First-principles data

At the DFT-LDA level, IrCo₄Ni₂ intermetallic (Cm, #8) ([100]–[010] shear strain: +3.6%) shows a magnetic moment of 0.9 μ_B/atom. At the GGA-PBE level, Cu3Au-type Pt₃Mn (at the lattice parameters of Pt₃Zn) shows a magnetic moment of 1.1 μ_B/atom. In the lab, Pt3Mn (Pm-3m) shows a net moment of 1.01 μB/atom (give or take 0.08, on a bulk sample). According to GGA-PBEsol, CuCrHfSe₄ (copper chromium hafnium selenide) (P2/m, #10) has a magnetic moment of 0.4 μ_B/atom. According to GGA-PBE, tetragonal perovskite SrRuO₃ (I4/mcm, #140) has a magnetic moment of 0.4 μ_B/atom. Experiment gives SrRuO3 (orthorhombic) a saturation moment per atom of 0.28 μB (low temperature).